When AuSiAs (R3m) is calculated with DFT-r2SCAN (remark: doubtful), the harmonic average of the effective mass of holes over crystal directions is 0.259 m₀.
When KRhS2 (R-3m) is calculated with PET-OMat-S (machine-learned potential), the cell volume per atom is 24.0 A^3/atom.
When SnGeSi2O8 (Cmm2) is calculated with PET-MAD-S 1.6 (machine-learned potential), the minimum optical phonon frequency ω_min at the Γ point (imaginary modes negative) is 177.5 cm^-1, the average lattice thermal conductivity at room temperature is 19.42 W/mK and the average lattice thermal conductivity of the isotopically pure crystal at room temperature is 20.04 W/mK.
When Sr2IrH5 (I4mm) is calculated with GW (G0W0 from HSE06), the calculated lowest direct bandgap is 1.861 eV.
We ran DFT-PBEsol on Ga3Al2P4As (R3m) and found that its minimum optical phonon frequency ω_min at the Γ point (imaginary modes negative) is 54.76 cm^-1, its average lattice thermal conductivity at room temperature is 40.57 W/mK, its κ_lat ⊥ c at room temperature is 47.07 W/mK, its κL along the c axis at room temperature is 27.56 W/mK and its average lattice thermal conductivity of the isotopically pure crystal at room temperature is 41.65 W/mK.
Experiment gives GeS2 (I-42d) a volume of 22.88 Å³/atom (diffraction). We ran r2SCAN+rVV10 on germanium(IV) sulfide (P4_2/nmc) and found that its cell volume per atom is 22.1 A^3/atom.
We ran DFT-PBEsol on Cd4ZnS4Se (R3m) ((0001) biaxial strain, ε = +3.6%) and found that its minimum optical phonon frequency ω_min at the Γ point (imaginary modes negative) is 30.09 cm^-1.
As measured, CuAlSe2 (I-42d) has a band gap of 2.67 eV (295 K). We ran HSEsol+SOC on CuAu-ordered copper aluminium diselenide and found that its calculated band-gap energy is 1.98 eV.
We ran DFT-HSE06 on Ca2Mg2SnGe (Imma) and found that its bulk modulus is 45 GPa.
When Mg3CdSTe3 (R3m) is calculated with B3LYP, the elastic constant C33 is 64.81 GPa, the elastic constant C44 is 14.22 GPa, the Poisson's ratio (Voigt–Reuss–Hill average) is 0.312, the longitudinal wave speed cL in a polycrystal is 3.940 km s⁻¹, the vt (polycrystal) is 2.060 km s⁻¹ and the θD^el is 215.8 K.
We ran DFT-r2SCAN on Y2ScGaN4 (R3m) and found that its harmonic average of the effective mass of holes over crystal directions is 0.617 m₀.
When KYS2 (P-3m1) is calculated with DSH, the calculated lowest direct bandgap is 4.849 eV.